## Pt5Al (P-62m), same cell size and shape as Pt5In
PET-OMat-S (machine-learned potential) results
remark: without LO-TO splitting
highest zone-center phonon: 146 cm-1

## Cs2NaMoF6 (Fm-3m)
CHGNet 0.3.0 (machine-learned potential) results
remark: without LO-TO splitting
highest zone-center phonon: 466 cm-1

## FeB-type HfSi (Pnma), +1% biaxial strain in the (100) plane
DFT-PBEsol results
remark: without LO-TO splitting
highest zone-center phonon: 400 cm-1

## Na2HgSiS4 (I-42m)
hybrid DFT (HSE06) results
remark: without LO-TO splitting
highest zone-center phonon: 534 cm-1

## KHI2 (R-3m)
r2SCAN+D3(BJ) results
remark: without LO-TO splitting
highest zone-center phonon: 773 cm-1

## AgAu2PSe4 (I222), at 1.5 GPa
DFT (r2SCAN) results
remark: without LO-TO splitting
highest zone-center phonon: 420 cm-1

## InGa4PAs4 (R3m)
hybrid DFT (HSE06) results
remark: without LO-TO splitting
highest zone-center phonon: 366 cm-1

## MgLa2SnO6 (R-3)
DFT (r2SCAN) results
remark: without LO-TO splitting
highest zone-center phonon: 682 cm-1
experiment: MgLa2SnO6 (P21/c): highest zone-centre phonon 668.6 cm⁻¹ (powder, Raman)

## Ruddlesden-Popper Ba2SnO4 (I4/mmm), +1.6% biaxial strain in the (001) plane
DFT-PBEsol results
remark: without LO-TO splitting
highest zone-center phonon: 544 cm-1

## PdPtSn2S8 (P-1), ε_biax = +2.4% in the (100) plane
PET-MAD-S 1.6+D3(BJ) (machine-learned potential) results
remark: without LO-TO splitting
highest zone-center phonon: 333 cm-1

## AuCuAl2Se4 (I-4)
DFT (r2SCAN) results
remark: without LO-TO splitting
highest zone-center phonon: 367 cm-1

## Si3Ge2Sn (I-4m2), -3.6% uniaxial strain parallel to [001]
DFT-PBEsol results
remark: without LO-TO splitting
highest zone-center phonon: 454 cm-1

## Y2IrSi (Amm2), +2% uniaxial strain along [001]
PET-OMat-S (machine-learned potential) results
remark: without LO-TO splitting
highest zone-center phonon: 312 cm-1

## Ga4As3Bi (P-43m)
DFT (r2SCAN) results
remark: without LO-TO splitting
highest zone-center phonon: 244 cm-1

## Ga3NPSb (P3m1), shear strain of +1.5% between the [0001] and [11-20] directions
PET-OMat-S (machine-learned potential) results
remark: without LO-TO splitting
highest zone-center phonon: 516 cm-1

## TaTiWSi6 (Fmm2)
PET-MAD-S 1.6 (machine-learned potential) results
remark: without LO-TO splitting
highest zone-center phonon: 379 cm-1

## La2PtSn3 (Imm2)
DFT-PBEsol results
remark: without LO-TO splitting
highest zone-center phonon: 222 cm-1

## Pd2In3 (P-3m1)
MACE-MPA-0 (machine-learned potential) results
remark: without LO-TO splitting
highest zone-center phonon: 170 cm-1

## MnNiP4 (P2/m)
DFT-PBEsol results
remark: without LO-TO splitting
highest zone-center phonon: 479 cm-1

## Sn3Si6C (Imm2), +3% (001) biaxial strain, out-of-plane dimension fixed
DFT (r2SCAN) results
remark: without LO-TO splitting
highest zone-center phonon: 444 cm-1

## CsCl-type RuAl
vdW-DF3-opt2 results
remark: without LO-TO splitting
highest zone-center phonon: 314 cm-1

## Cu3AsTe2Se2 (C2), +3% uniaxial strain parallel to [001]
DFT-PBEsol results
remark: without LO-TO splitting
highest zone-center phonon: 217 cm-1

## K4Cu4SeS3 (Imm2), ε_biax = -2.4% in the (010) plane
PET-OMAD-S+D3(BJ) (machine-learned potential) results
remark: without LO-TO splitting
highest zone-center phonon: 387 cm-1

## CdZn3S3Se (R3m)
DFT-PBEsol results
remark: without LO-TO splitting
highest zone-center phonon: 335 cm-1